compound; symmetry; case; functional; remark; calculated band gap [eV]; measured
HfZr₃Se₈; #121; -; PBEsol; -; 0.46; -
GeSc₂Se₂Te₂; #119; at a pressure of 2 GPa; PBE; -; 0.00; -
defect chalcopyrite ZnGa2Se4; I-4; -; HSE06@PBE; -; 2.39; band gap = 2.2 eV (defect chalcopyrite, 298 K, approximate)
CaCd₂P₂; #164; -; LDA; -; 0.78; band gap = 1.58 eV (powder, photoluminescence)
hcp metallic silver; #194; (11-20) plane strained biaxially by -0.75%; r2SCAN+D3(BJ); -; 0.00; unstrained Ag (phase not stated): band gap = 0 eV (a metal, no gap)
Sc₂V₂NiCu; #123; -; PBE; -; 0.00; -
BaInP; #109; at a pressure of 1.5 GPa; PBE0; doubtful: the step to a band edge, which was taken from another method's bands, may not hold here; 0.79; -
SnPtS₄; #10; (100) plane strained biaxially by +2%; HSE06@PBE; -; 1.02; -
aluminium nitride; #187; -; HSE06@PBE; -; 2.89; AlN (hexagonal): band gap = 6.2 eV (300 K, direct)
Al2GaN3; P3m1; -; LDA; -; 3.15; Al2GaN3 (alloy, P63mc): band gap = 4.87 eV (film, optical transmittance and reflectance)
Ge₂Sn; #156; (0001) plane strained biaxially by -2.25%; PBE; -; 0.00; -
TiSnS₄; -; two-dimensional crystal, +2% in-plane biaxial strain; PW91; -; 0.22; -
SrZrPt₄; #216; (110) plane strained biaxially by -0.75%; PBE; -; 0.00; -
Pd₃In₂Bi₂; #12; -; TPSS; -; 0.00; -
CaAl₂HfO₆; #44; at a pressure of 9 GPa; HSE06@PBE; -; 6.07; -
RuIrSi₄; #166; -; LDA; -; 0.00; -
YGa3; Pm-3m; on the lattice of ScGa3; PBEsol; -; 0.00; -
α-FeSO4; Cmcm; no spin; revPBE; doubtful: the gap is so narrow that the bands may be crossed or inverted; 0.11; -
4H-gold; #194; ε = +1.5% along [0001], all other strain components zero; PW91; -; 0.00; unstrained Au (Fm-3m): band gap = 0 eV (a metal, no gap)
AlB₂N₃; #193; -; HSE06; -; 4.26; -
beta-cristobalite silicon(IV) oxide; #227; (110) plane strained biaxially by -2%; HSE06; -; 7.08; unstrained SiO2 (phase not stated): band gap = 9.0 eV (300 K)
Hf₃ZrS₈; #12; +2% [001] uniaxial strain; PBE+D3(BJ); -; 0.77; -
BaCaHf2O6; Pmm2; -; HSE06@PBE; -; 5.60; -
2H-germanium; -; -; PBE0; doubtful: the step to a band edge, which was taken from another method's bands, may not hold here; 0.00; -